Simulation summary

[DFT-r2SCAN] fcc platinum, at p = 5 GPa: electron-phonon coupling constant λ = 0.645, electrons' mean free path at 300 K = 5.553 nm [lab value: Pt (Fm-3m) at ambient pressure: electron–phonon coupling constant 0.6 (empirical, from tunnelling, Tc and specific heat)]
[DFT-PBEsol] Al3Cu (Cmmm): electron-phonon coupling constant λ = 0.402, electrons' mean free path at 300 K = 14.46 nm
[DFT-r2SCAN] CsCl-type YZn: electron-phonon coupling constant λ = 0.568, electrons' mean free path at 300 K = 3.081 nm
[DFT-PBEsol] In (I4/mmm), +0.5% biaxial strain in the (110) plane: electron-phonon coupling constant λ = 0.937, electrons' mean free path at 300 K = 9.304 nm [lab value: unstrained In (I4/mmm): electron–phonon coupling constant 0.8]
[DFT-PBEsol] ScSe (Fm-3m), on the lattice of ScS: electron-phonon coupling constant λ = 0.601, electrons' mean free path at 300 K = 4.459 nm
[DFT-PBEsol] B1 zirconium nitride, sheared by +1.5% between the [110] and [001] axes: electron-phonon coupling constant λ = 0.690, electrons' mean free path at 300 K = 6.111 nm [lab value: unstrained ZrN (Fm-3m): electron–phonon coupling constant 0.627 (by McMillan's formula from the critical temperature)]
[DFT-PBEsol] 3R-CaSi2 (R-3m), +2.4% uniaxial strain along [11-20] (remark: doubtful: the k-mesh, or the interpolation on it, may be too coarse): electron-phonon coupling constant λ = 0.158
[DFT-r2SCAN] NaTl-type LiZn (Fd-3m): electron-phonon coupling constant λ = 0.429, electrons' mean free path at 300 K = 12.18 nm